First-principles data

According to DFT (LDA), rutile GeO2 in P42/mnm (+1.6% uniaxial strain along [001]) has a volume per atom of 9.4 Å³/atom. Measurements on unstrained GeO2 (P42/mnm) find a volume of 9.26 Å³/atom (diffraction).
According to DFT (r2SCAN), Na3AsS4 in Pmn2_1, No. 31 has a volume per atom of 27.0 Å³/atom.
According to DFT-PBEsol, SnSi3Ge4 in Pm, No. 6 has a volume per atom of 23.0 Å³/atom.
According to DFT-PBEsol, stannite SnCdAg2Se4 ((110)-plane biaxial strain: +1.5%) has a volume per atom of 27.6 Å³/atom.